Simulation summary

AuAgO2 (P21/c, no. 14), temperature: 300; PET-MAD, anharmonic (SCPH), on a structure that the potential relaxed and DFT didn't; lowest static phonon frequency in the supercell at 300 K (SCPH, machine-learned potential): 22 1/cm; lowest cell-doubling ω_static (SCPH, 300 K, MLIP): 22 1/cm; static frequency of the lowest-lying zone-centre optic mode, provided it is polar, at 300 K by SCPH with a machine-learning interatomic potential: 36 1/cm; lattice anharmonicity σ from SCPH calculations at 300 K with a machine-learned force field: 0.22; vibrational free energy at 300 K from SCPH with a machine-learned potential: 2.7 meV per atom; dynamical stabilization temperature (SCPH, machine-learned potential): 0.0 K
Al3ScO6 (P1, no. 1); DFT-PBEsol (remark: without LO-TO splitting); highest optical phonon frequency at Γ: 881 1/cm
PtNb (P4/mmm, no. 123); DFT (r2SCAN); theoretical density: 14.80 g/cm3; formation energy ΔE_cp relative to the most competing phases: -56 meV per atom; cohesive energy (E_coh): 6.77 eV atom⁻¹; electronic density of states at the Fermi level N(E_F): 0.56 per eV per atom
AuBiO2 (Cmcm, no. 63); DFT (r2SCAN); electron density-of-states effective mass: 0.34 m₀; m*_e along the lightest axis: 0.22 m₀; maximum directional electron effective mass: 0.58 m₀; CB to CB+1 separation ΔE at the CBM k-point: 0.90 eV; hole DOS mass: 3.98 m₀; smallest principal effective mass of holes: 0.72 m₀
calcite-type ScBO3; r2SCAN, of the electrons alone, at long wavelengths; birefringence magnitude: 0.085; optical index n: 1.905 [measured: refractive index 1.872 (at 589 nm, greatest principal value, handbook value in mineralogists' notation)]
BaPd2Al2 (I4/mmm), wavelength: 633, thickness: 10; DFT-PBEsol; lowest plasma energy E_p over electric-field directions: 4.88 eV; ratio of the second-largest to the largest principal plasma energy: 1; reflectivity R(λ = 633 nm): 74 %; quasi-static Q_LSPR (−ε_1/ε_2) at 633 nm: 1.37; CIELAB lightness: 84; a* (CIE 1976 L*a*b*): -3
ordered Zr0.5Ti0.5O2 (Pc, no. 7); DFT (r2SCAN); net magnetization: 0.0 μ_B/atom
KCrSbO6 (P21/m); DFT (r2SCAN); net magnetization: 0.0 μ_B/atom
SnZrO3 (R3m, no. 160); DD-r2SCANH with spin-orbit coupling; DD-r²SCANH E_g(min. direct) − E_g(fundamental): 0.00 eV
K4MgI6 (Im-3m); DFT (r2SCAN); electronic contribution to the dielectric constant from r2SCAN: 2.86
InSnTe (R-3m); r2SCAN+rVV10; theoretical density: 5.58 g/cm3; formation energy ΔE_cp relative to the most competing phases: 16 meV per atom; cohesive energy (E_coh): 3.15 eV atom⁻¹
Bi6UO12 (R-3); DFT (r2SCAN); E_f: -1.7 eV atom⁻¹